DFT results

compound, space group, system, theory, remark, V/N [Å³ per atom], expt.
CaPd2Si2Sr, #99, -, HSE06, -, 21.9, -
Sr2CaS3, P-3m1, -, PET-OMAD-S (machine-learned potential), -, 25.1, -
C2F2O6Rb5Tl, #6, -, HISS+SOC, -, 19.0, -
C2Mo2Zr, #71, -, PET-MAD-S 1.6 (machine-learned potential), -, 13.2, -
FeNiPt8, P2/m, -, HSE06, doubtful, 14.7, -
AlGa5P6, #157, -, GFN1-xTB (tight binding), -, 22.3, -
KLiSe, P4/nmm, -, PBEsol+D3(BJ), -, 22.3, volume = 24.62 Å³/atom (diffraction)
TiVMoTe6, Cm, -, r2SCAN+rVV10, -, 26.0, -
AuIn2Sn2, #156, -, PET-OMat-S (machine-learned potential), -, 27.3, -
Pt2V, #63, -, r2SCAN+SOC, -, 14.4, Pt2V (Immm): volume = 14.39 Å³/atom (diffraction)
Cu2GeTe4Zn, #82, -, PBEsol, -, 26.6, -
HgMg3Te4, Amm2, -2% uniaxial strain along [001], LDA, -, 33.2, -
Be4KLi2NaP3Sb, #8, -, PBEsol, -, 17.3, -
Al6AsBP6, #160, -, r2SCAN, -, 19.7, -
lead hafnate, #160, under biaxial strain of -1.5% in the (0001) plane, r2SCAN, -, 14.0, "unstrained PbHfO3 (Pbam): volume = 14.10 Å³/atom (100 K, diffraction)"
In6Si5, #167, -, PBEsol, -, 23.5, -